Calculated properties

1. Ga3In2N3Sb2 (R3m): GGA-PBEsol V/N 18.0 Å³/atom
2. Cd4MgO5 (I-4), uniaxially strained by -2.25% along [001]: r²SCAN strain energy per atom 0.634 meV atom⁻¹, applied uniaxial stress (σ > 0 for tension) -0.550 GPa
3. La2O2Te (I4/mmm), +2.25% uniaxial strain along [110], other dimensions held: DD-RSH-CAM calculated energy band gap 2.83 eV
4. aluminum monotelluride (R-3m), under biaxial strain of +1.5% in the (0001) plane, other dimensions fixed: GW (G₀W₀@PBEsol) calculated energy band gap 1.70 eV
5. Fe8Al (I4/mmm): r²SCAN ρ_calc 7.318 g/cm³, average nearest-neighbor distance 2.468 Å, lattice parameter along the a axis 8.527 Å, length of lattice vector c 2.957 Å, ⟨d⟩ from the Al site to its 8 NNs 2.530 Å
6. LaNRu2Si2 (I4/mmm), uniaxially strained by +1.5% along [110]: optB88-vdW V/N 16.4 Å³/atom
7. Al2CuPt (I4/mmm): r²SCAN (remark: without LO-TO splitting) highest Γ-point phonon frequency 302 cm⁻¹
8. Sc8Si3C3 (C2): r²SCAN (remark: doubtful: the cell and its end members may not have kept one structure) mixing energy relative to Sc4C3 and Sc4Si3 in the I-43d structure 135.6 meV atom⁻¹
9. As8B2C8Hg (P-3m1): HSE06+D3(BJ) calculated smallest direct gap 0.971 eV
10. CdPb3SSe3 (R3m): SevenNet-l3i5 (machine-learned potential) V/N 27.5 Å³/atom
11. barium molybdate (Cmcm): G0W0+BSE Eb (lowest direct exciton) 2.160 eV, EX (lowest bright state) 4.647 eV, index of refraction at 589 nm (excitons included) 1.807
12. Ca4PoTe3 (Pm-3m): PET-MAD-S 1.6 (machine-learned potential) bulk modulus K 40 GPa
13. CdAg2SnTe4 (I-42m), on the lattice of CuAg2SnTe4: HSE calculated energy band gap 0.73 eV
14. Ga4HgSSb4 (R3m): HSE calculated smallest direct gap 0.443 eV, harmonic mean of the directional hole effective masses 0.084 m₀
15. Ru2ZnP (P4/mmm): r²SCAN ΔHf -0.29 eV per atom
16. HfZr2 (P6/mmm): r²SCAN (remark: without LO-TO splitting) highest Γ-point phonon frequency 160 cm⁻¹
17. Pt2RuZn (P4/mmm): PET-MAD-S 1.6 (machine-learned potential) G_Hill 77.37 GPa, Hill-averaged Young's modulus 207.0 GPa, C11 271.5 GPa, C12 202.4 GPa, C13 170.1 GPa, C33 283.8 GPa
18. Cl6RbSbZn (P312): HSE06+BSE Eb (lowest direct exciton) 0.979 eV, EX (lowest bright state) 3.344 eV, index of refraction at 589 nm (excitons included) 2.102
19. Ga3InS2Te2 (P3m1), +2.25% shear, axes [1-100] and [11-20]: r²SCAN+D3(BJ) strain energy per atom 1.277 meV atom⁻¹, stress in shear 0.676 GPa
20. Ba2CuIO2 (R-3m): r²SCAN electron effective mass 0.88 m₀
21. Cl6K2RbSc (R-3), uniaxially strained by +1% along [11-20]: DD-PBE0 calculated smallest direct gap 8.233 eV
22. CNbSnTa (P-3m1): r²SCAN e-ph resistivity at 300 K (I ∥ ab) 13.96 μΩ-cm, phonon-limited resistivity along the c axis at 300 K 32.07 μΩ-cm, electron-phonon coupling parameter 0.470, electronic MFP λe (T = 300 K) 7.053 nm
23. zirconium nitride iodide (P4/nmm): HSE06+D3(BJ) (remark: without LO-TO splitting) highest Γ-point phonon frequency 697 cm⁻¹
24. niobium arsenide (I4_1md), (110)-plane biaxial strain: -2%: CHGNet 0.3.0 (machine-learned potential) (remark: without LO-TO splitting) highest Γ-point phonon frequency 204 cm⁻¹; vs measured: unstrained NbAs (body-centred tetragonal, non-centrosymmetric (C4v), I41md): highest zone-centre phonon = 275 cm⁻¹ (single crystal, 300 K, Raman spectroscopy)